Calculated properties

1. rhombohedral GaCuNiLa in #160, +3% uniaxial strain along [1-100]: r²SCAN (remark: without LO-TO splitting) highest Γ-point phonon frequency 229 cm⁻¹
2. Ba2YTaO6 in C2/m: GGA-PBEsol lowest ω$_{opt}$(Γ) (< 0 if imaginary) 30.22 cm⁻¹, one-third of the trace of the high-frequency dielectric tensor 4.700, orientationally averaged refractive index in the long-wavelength limit 2.168
3. antifluorite Ca$_{2}$Si, +4.5% uniaxial strain along [001], other dimensions held: M05 calculated band gap 1.59 eV [experiment: unstrained Ca2Si (Pnma): band gap 0.9 eV (298 K, from conductivity slope or optical absorption edge, not stated which)]
4. rhombohedral ZrTeHBr in #160: r2SCAN+D3(BJ) electron effective mass 0.80 m_0
5. rhombohedral NbScSr$_{2}$O$_{6}$ in #148, on the lattice of Sr2ScBiO6: N12 calculated band gap 2.87 eV
6. Al3PAs2 in P3m1: AM05 volume 22.1 Å^3/atom
7. Mn2InC2 in Cmmm: BEEF-vdW (remark: not the ground state) volume 12.2 Å^3/atom
8. tetragonal AlMoNb$_{4}$ in #123: r2SCAN+rVV10 volume 17.0 Å^3/atom
9. hexagonal AcCsSe$_{2}$ in #194, +0.8% biaxial strain in the (11-20) plane: TPSS volume 39.6 Å^3/atom
10. tetragonal Ga$_{5}$NAs$_{4}$ in #82: r2SCAN+SOC electron effective mass 0.06 m_0
11. trigonal ZrHf$_{2}$S$_{4}$Te$_{2}$ in #156, at 1 GPa: HSE06+D3(BJ) near-Fermi-level density of states (DOS, window half-width ≈ 0.2 eV) 0.162 states/eV per atom
12. monoclinic ZrSrAs$_{2}$O$_{8}$ in #12, at 12 GPa: r²SCAN lattice constant a 7.487 Å, b 5.501 Å, c-axis length 7.307 Å, ρ 5.066 g/cm^3, nearest-neighbor distance averaged over all atoms 1.765 Å, shortest Zr–X distance (X in the first shell) 2.027 Å
13. tetragonal ordered PbS$_{0.75}$Se$_{0.25}$ in #139: TASK hole conductivity effective mass (directional harmonic mean) 0.164 m_0
14. Ca6SSe5 in C2/m: r²SCAN E$_{f}$ -2.35 eV/atom
15. monoclinic KGeTaO$_{5}$ in #15: GGA-PBEsol electron effective mass 0.64 m_0
16. BaLu2Se4 in Fd-3m: r2SCAN+D3(BJ)-ATM electron effective mass 0.50 m_0
17. trigonal Al$_{3}$N$_{2}$P in #156, +4.5% shear strain between [0001] and [11-20]: SevenNet-0 (machine-learned potential) lowest ω$_{opt}$(Γ) (< 0 if imaginary) 55.32 cm⁻¹
18. Pb8S3SeTe4 in R-3m: GGA-PBEsol volume 29.7 Å^3/atom
19. MgSc2HfO6 in R3: SevenNet-0 (machine-learned potential) volume 11.8 Å^3/atom
20. rhombohedral ordered Cu$_{3}$Se$_{0.5}$S$_{1.5}$ in #146: MACE-MPA-0 (machine-learned potential) E$_{f}$ -0.14 eV/atom
21. Pt10CuNi in Imm2: DFT-LDA near-Fermi-level density of states (DOS, window half-width ≈ 0.4 eV) 1.571 states/eV per atom, spin polarization near E$_{F}$ -7.82 %, maximum site-projected spin moment 0.530 μ_B
22. cubic Cu$_{3}$AsS$_{4}$ in #215: GGA-PBEsol volume 17.8 Å^3/atom [experiment: Cu3AsS4 (Pmn21): volume 18.27 Å³/atom (diffraction)]
23. tetragonal LaZn$_{2}$Si$_{2}$ in #123: DFT-LDA volume 17.7 Å^3/atom
24. rhombohedral ZnHgCd$_{2}$S$_{4}$ in #160: PBEsol+U electron effective mass 0.08 m_0
25. tetragonal Fe$_{2}$Pt$_{5}$Mn in #139: GGA-PBEsol (remark: not the ground state) volume 14.1 Å^3/atom
26. D022 NbPd3 in I4/mmm, -1% biaxial strain in the (110) plane: HSE lowest ω$_{opt}$(Γ) (< 0 if imaginary) 142.6 cm⁻¹
27. rhombohedral Al$_{3}$WTa$_{2}$ in #166: r2SCAN+SOC near-Fermi-level density of states (DOS, window half-width ≈ 0.2 eV) 0.522 states/eV per atom
28. orthorhombic Al$_{2}$In$_{3}$As$_{2}$P$_{3}$ in #44: r²SCAN E$_{f}$ -0.49 eV/atom
29. monoclinic TlOsOCl$_{4}$ in #12, +1% biaxial strain in the (100) plane: r²SCAN near-Fermi-level density of states (DOS, window half-width ≈ 0.2 eV) 0.438 states/eV per atom
30. BaPdCuGa in R3m: PET-OMAD-S (machine-learned potential) lowest ω$_{opt}$(Γ) (< 0 if imaginary) 48.06 cm⁻¹
31. MgSiO3 in P21/m: DFT-LDA polycrystalline shear modulus in the Voigt-Reuss-Hill approximation 43.23 GPa, Young's modulus (Voigt–Reuss–Hill average) 107.8 GPa, Poisson's ratio (Hill) 0.247 [experiment: MgSiO3 (enstatite, Pbca): Poisson's ratio 0.22; MgSiO3 (orthorhombic): shear modulus 75.67 GPa (single crystal, 298 K, Hill average from single-crystal elastic constants, Brillouin scattering); MgSiO3 (phase not stated): Young's modulus 90 GPa (ceramic)]
32. monoclinic GaAuPtMg$_{2}$ in #15: PET-OMat-S (machine-learned potential) E$_{f}$ -0.60 eV/atom